Simulation summary

With PBEsol+D3(BJ), we obtain for C$_{13}$H$_{10}$P$_{4}$O$_{5}$ (C2, no. 5) a calculated E$_{g}$^dir of 2.011 eV.
With r²SCAN+D3(BJ), we obtain for ZnGa$_{2}$S$_{4}$ (P$\bar{3}$m1, no. 164) (P = 2 GPa) a calculated E$_{g}$^dir of 1.112 eV.
Calculations on Al$_{2}$B$_{6}$N$_{5}$P$_{3}$ (P3m1, no. 156) ([1$\bar{1}$00] axis strained uniaxially by +1%) with hybrid DFT (HSE06) yield a calculated E$_{g}$^dir of 1.805 eV and a median optical excitation energy of 8.458 eV.
With SCAN0, we obtain for Pb$_{3}$P$_{2}$Se$_{6}$ (P$\bar{3}$, no. 147) a calculated E$_{g}$^dir of 2.679 eV.
Calculations on MgBeZn$_{4}$S$_{6}$ (Cm, no. 8) with DFT (r2SCAN) yield a calculated E$_{g}$^dir of 3.313 eV.
With SCAN, we obtain for LaY$_{3}$Ge$_{2}$Mo$_{2}$O$_{16}$ (C2, no. 5) (biaxially strained by +3% in the (010) plane) a calculated E$_{g}$^dir of 2.572 eV.
Calculations on ordered AlP$_{0.5}$As$_{0.5}$ (Pmn2$_{1}$, no. 31) ([010] axis strained uniaxially by +1.2%) with evGW0@r²SCAN yield a calculated E$_{g}$^dir of 2.553 eV.
Calculations on SrBi2SnO6 (R3) (-2.4% biaxial strain in the (10-10) plane, other dimensions held) with hybrid DFT (HSE06) yield a calculated E$_{g}$^dir of 4.138 eV, a strain energy of 8.141 meV per atom and an average in-plane stress (σ$_{xx}$ + σ$_{yy}$)/2 (tensile > 0) of -3.560 GPa.
With hybrid DFT (HSE06), we obtain for Sn$_{3}$Pb$_{3}$STe$_{5}$ (Cm, no. 8) (biaxially strained by -2.4% in the (001) plane) a calculated E$_{g}$^dir of 0.792 eV, a strain energy of 7.782 meV per atom and an average in-plane stress (σ$_{xx}$ + σ$_{yy}$)/2 (tensile > 0) of -1.596 GPa.
With hybrid DFT (HSE06), we obtain for CdZnPbSe4 (I-4) a calculated E$_{g}$^dir of 1.097 eV and a hole eff. mass (directional harmonic avg.) of 0.276 mₑ.
With DFT (r2SCAN), we obtain for Na$_{2}$HgSnS$_{2}$Te$_{2}$ (Fmm2, no. 42) ([001] axis strained uniaxially by +0.5%) a calculated E$_{g}$^dir of 0.491 eV.
Calculations on cotunnite HfO$_{2}$ (Pnma, no. 62) with hybrid DFT (HSE06) yield a calculated E$_{g}$^dir of 4.931 eV and a median optical excitation energy of 10.55 eV. In the lab, HfO2 (monoclinic, P21/c) shows a smallest direct gap of 5.61 eV (powder, 300 K, diffuse reflectance).